First-principles data

We ran HSEsol on Sr3Fe2O4Br2 (I4/mmm) (on the lattice of Sr3Fe2O4Cl2) and found that its magnetization M is 0.73 μ_B/atom. When tetragonal YSc2AlC (P4/mmm, no. 123) is calculated with LAK (remark: doubtful: it includes the strain energy of another functional's geometry), the heat of formation is -0.60 eV/atom. We ran PBEsol+U on tetragonal GdSn3 (P4/mmm, no. 123) (-1.5% [110] uniaxial strain) and found that its DOS within ~0.4 eV of EF is 0.480 states/eV per atom and its maximum atom-resolved spin moment is 6.944 μB. We ran PET-OMat-S (machine-learned potential) on tetragonal Pb3Fe2O4Cl2 (I4/mmm, no. 139) and found that its Voigt–Reuss–Hill shear modulus is 27.44 GPa, its Young's modulus (Voigt–Reuss–Hill average) is 69.65 GPa, its C11 is 118.8 GPa, its C12 is 73.07 GPa, its C13 is 22.38 GPa and its C33 is 49.94 GPa. We ran M06-2X on triclinic C14H12O8S4 (P-1, no. 2) (+1.2% [100] uniaxial strain) and found that its calculated smallest direct gap is 4.037 eV. We ran PBEsol on HfGe3O8 (P-1) (P-1 order with 46% unlike pairs) and found that its E − E(P2 ordering) is 0.002 meV/atom. When tetragonal KAlSiO4 (I-4, no. 82) (-1.5% (001) biaxial strain) is calculated with PET-MAD-S 1.6 (machine-learned potential), the cell volume per atom is 15.1 Å³ per atom. In the lab, unstrained KAlSiO4 (P63) shows a volume of 14.35 Å³/atom (diffraction). When rhombohedral B2Al5As4Bi3 (R3m, no. 160) (4 GPa) is calculated with PET-OMAD-S (machine-learned potential), the cell volume per atom is 22.1 Å³ per atom.